## Ga$_2$AlP$_2$As in P3m1, No. 156
DFT-PBEsol results
softest optical mode frequency at q = 0 (negative if unstable): 63.42 1/cm

## WSe$_2$ in P4$_2$/mnm, No. 136
DFT-PBEsol results
mean atomic volume: 20.9 Å3/atom
measured: WSe2 (P63/mmc): volume = 20.15 Å³/atom (diffraction)

## Ca$_2$ZrSnO$_6$ in Amm2, No. 38
SevenNet-l3i5 (machine-learned potential) results
mean atomic volume: 14.2 Å3/atom

## InGaPSb in P3m1, No. 156, +0.5% biaxial strain in the (0001) plane
r2SCAN+D3(BJ) results
ΔE vs. the undeformed cell: 0.555 meV per atom
half-trace of the in-plane stress tensor (compression negative): 0.716 GPa

## Co$_2$CrSi in Fm-3m, No. 225
DFT-PBE results
near-Fermi-level density of states (DOS, window half-width ≈ 0.2 eV): 0.546 states/eV per atom
average v$_F$: 1.970 10⁵ m/s
spin polarization around the Fermi energy: 99.67 %
largest atomic spin magnetic moment: 2.057 μ_B

## hcp Au in P6$_3$/mmc, No. 194, +1.6% biaxial strain in the (11-20) plane
DFT-PBE results
remark: without LO-TO splitting
highest-frequency Γ mode without LO–TO splitting: 124 1/cm

## cubic PbTiO$_3$
DFT-PBEsol results
remark: doubtful
average electron effective mass: 0.65 m_0

## Sc$_3$In$_2$N$_5$ in I4/mmm, No. 139
DFT-PBEsol results
calculated band gap E$_g$: 0.33 eV

## YScGaN$_3$ in I4mm, No. 107
DFT-PBEsol results
cell length a: 3.209 Å
c-axis lattice parameter: 14.02 Å
mass per unit volume: 5.647 g/cc
⟨d$_{NN}$⟩: 2.129 Å

## TaNbSi$_2$ in R-3m, No. 166, at 10 GPa
DFT-r2SCAN results
calculated band gap E$_g$: 0.00 eV

## Mg$_2$Zn$_2$SeTe$_3$ in Fmm2, No. 42, -1.5% uniaxial strain along [100]
DFT (LDA) results
mean atomic volume: 28.2 Å3/atom

## wurtzite AlAs in P6$_3$mc, No. 186
DFT (LDA) results
mass per unit volume: 3.796 g/cc
⟨d$_{NN}$⟩: 2.435 Å
cell length a: 3.971 Å
c-axis lattice parameter: 6.529 Å
⟨d⟩ from the Al site to its 4 NNs: 2.437 Å
measured: AlAs (cubic, F-43m): density = 3.76 g/cm³ (300 K)